Task: estimate the DFT-PBE result for YScAlN<sub>3</sub> (Imm2) (uniaxially strained by +2.4% along [001], zero transverse strain).
Answer: calculated minimum vertical band gap 1.055 eV

Task: estimate the HSE06@PBE result for Ga<sub>2</sub>PCl (P-6m2).
Answer: calculated E<sub>gap</sub> 1.47 eV

Task: estimate the WC result for Mg5SSe4 (I-4m2).
Answer: conduction-band effective mass 0.19 m₀

Task: estimate the DFT (r2SCAN) result for FeWS₃Se (P3m1, trigonal) (at 1.5 GPa).
Answer: calculated E<sub>gap</sub> 0.00 eV

Task: estimate the DFT-PBEsol result for ordered PbS<sub>0.5</sub>Se<sub>0.5</sub> (R-3m).
Answer: unit cell dimension a 4.244 angstrom, lattice constant c 20.79 angstrom, D<sub>calc</sub> 8.073 g cm⁻³, ⟨d<sub>NN</sub>⟩ 2.982 angstrom, minimum distance from S to its nearest neighbors 2.962 angstrom and largest S–ligand distance in the first coordination shell 2.962 angstrom

Task: estimate the DFT-PBEsol result for VWCN (P3m1).
Answer: density of states N(E) averaged over approximately E<sub>F</sub> ± 0.2 eV 0.206 states/eV per atom, average Fermi velocity 2.757 10⁵ m/s, Drude plasma energy ħω_p averaged over directions 2.144 eV, in-plane Drude plasma frequency 2.209 eV, bare c-axis plasma frequency ω<sub>p</sub>,c 2.009 eV and bulk resistivity × MFP, directional mean 32.11 10⁻¹⁶ Ω m²

Task: estimate the DFT-PBEsol result for CSi<sub>11</sub> (Cm).
Answer: heat of formation 0.13 eV per atom

Q: What does DFT-PBE give for Ge<sub>4</sub>Si<sub>5</sub>C<sub>5</sub> (Cm) (-1.2% axial strain in the [100] direction)?
A: The density of states N(E) averaged over approximately E<sub>F</sub> ± 0.4 eV is 0.157 states/eV per atom.

Q: What does DFT-PBEsol give for ZnPbPSb (I2<sub>1</sub>2<sub>1</sub>2<sub>1</sub>)?
A: The D<sub>calc</sub> is 6.417 g cm⁻³, the ⟨d<sub>NN</sub>⟩ is 2.506 angstrom, the unit cell dimension a is 5.966 angstrom, the cell length b is 5.982 angstrom, the lattice constant c is 12.34 angstrom and the mean bond length between the Pb site and its 4 nearest neighbours is 2.774 angstrom.

Q: What does DFT-PBEsol give for Li4TaBiNb2O12 (R3) (-3% uniaxial strain along [0001])?
A: The conduction-band effective mass is 2.35 m₀.

Task: estimate the hybrid DFT (HSE06) result for KCuSeO<sub>6</sub> (P312) (P = 12 GPa).
Answer: calculated E<sub>gap</sub> 1.78 eV

Q: What does DFT (LDA) give for GeBi<sub>2</sub>S<sub>2</sub>Te<sub>2</sub> (R3m) (P = 0.5 GPa)?
A: The density of states N(E) averaged over approximately E<sub>F</sub> ± 0.2 eV is 0.141 states/eV per atom.

Q: What does DFT-PBE give for PbSnO<sub>3</sub> (R32)?
A: The calculated minimum vertical band gap is 1.470 eV.
Measurements on PbSnO3 (Fd-3m) find a band gap of 2.8 eV (powder, UV-vis diffuse reflectance).

Q: What does DFT (r2SCAN) give for RuCrCN (P6<sub>3</sub>mc) (P = 7.5 GPa)?
A: The ΔV/V is -2.492 %.

Task: estimate the DFT-PBE result for HfZrC2 (R-3m).
Answer: unit cell dimension a 3.309 angstrom, lattice constant c 32.42 angstrom, D<sub>calc</sub> 9.516 g cm⁻³, ⟨d<sub>NN</sub>⟩ 2.337 angstrom, minimum distance from Zr to its nearest neighbors 2.347 angstrom and largest Zr–ligand distance in the first coordination shell 2.351 angstrom

Task: estimate the DFT-PBE result for L21 TiCo<sub>2</sub>Sn.
Answer: lowest optical phonon frequency at Γ (imaginary shown as negative) 194.4 cm^-1